Benchmark for Sm3GaO6 (Cmc21)

Volume: calculated: HSE06 14.23 Å³/atom; r2SCAN+rVV10 14.11 Å³/atom; r2SCAN 14.25 Å³/atom | expt.: 14.28 Å³/atom (diffraction)